Computed values

| Formula | Symmetry | System | Functional | Remark | Result | experiment |
|---|---|---|---|---|---|---|
| Ca2ZnN2 (calcium zinc nitride) | No. 139 | - | PET-MAD-S 1.6 (machine-learned potential) | - | volume per atom 16 Å³ per atom | volume 16.26 Å³/atom (diffraction) |
| LaYNb2O8 | C2 | - | PBEsol | - | volume per atom 13 Å³ per atom | - |
| W4NbC5 (tungsten niobium carbide) | No. 139 | - | LDA | doubtful: it includes the strain energy of another functional's geometry | ΔEf 0.0 eV per atom | - |
| θ-TaN | P-6m2 | - | LDA | - | volume per atom 10 Å³ per atom | volume 10.78 Å³/atom (diffraction) |
| LaScAl2O6 | R32 | - | PBE | - | volume per atom 11 Å³ per atom | - |
| Ga8Se5S3 | No. 156 | (0001) biaxial strain, ε∥ = +1%, ε⊥ = 0 | r2SCAN+D3(BJ) | - | E_strain 1.991 meV atom⁻¹; mean in-plane stress σ∥ (positive = tensile) 1.328 GPa | - |
| La2FeAlO6 (lanthanum iron aluminum oxide) | No. 123 | under 6 GPa pressure | PBE | - | a 3.782 Å; lattice constant c 7.632 Å; ρ_calc 6.947 g/cm^3; mean nearest-neighbor separation 2.043 Å; minimum first-shell distance around Fe 1.891 Å; largest Fe–ligand distance in the first coordination shell 1.940 Å | - |
| PbFCl-type ZrOS | - | (001) biaxial strain, ε∥ = +2%, ε⊥ = 0 | LDA | doubtful | mean high-frequency relative permittivity 10.50; directionally averaged long-wavelength refractive index 3.241 | - |
| Na6PBi | No. 166 | (0001) biaxial strain, ε∥ = +3.6%, ε⊥ = 0 | PBEsol | - | mean nearest-neighbor separation 3.065 Å; minimum first-shell distance around Na 2.843 Å; largest Na–ligand distance in the first coordination shell 3.882 Å | - |
| Ca2IrO4 (calcium iridium oxide) | No. 64 | - | LDA | - | average DOS within approximately ±0.4 eV of the Fermi level 0.465 states/eV per atom | - |
| Cd8Se5Te3 | P3m1 | - | Stillinger-Weber (force field) | - | volume per atom 30 Å³ per atom | - |
| PbZnSeTe | No. 160 | - | PBE+D3(BJ) | - | hole effective mass (harmonic mean over directions) 0.535 m_0 | - |
| HfZrO4 | Pc | -1% biaxial strain in the (001) plane | PBEsol | - | volume per atom 11 Å³ per atom | - |
| AgInAsCl | No. 24 | -1% equibiaxial strain in (001) | PBE | - | volume per atom 29 Å³ per atom | - |
| Fe3Co intermetallic | No. 65 | uniaxial strain ε = -1.5% along [001] | LDA | - | a 2.769 Å; b-axis lattice constant 3.895 Å; lattice constant c 7.680 Å; ρ_calc 9.082 g/cm^3; mean nearest-neighbor separation 2.366 Å; minimum first-shell distance around Co 2.364 Å | - |
| Ti2SiGeO8 | Immm | +0.5% biaxial strain in the (001) plane | r²SCAN | - | hole effective mass (harmonic mean over directions) 1.673 m_0; E_strain 1.086 meV atom⁻¹; mean in-plane stress σ∥ (positive = tensile) 3.638 GPa | - |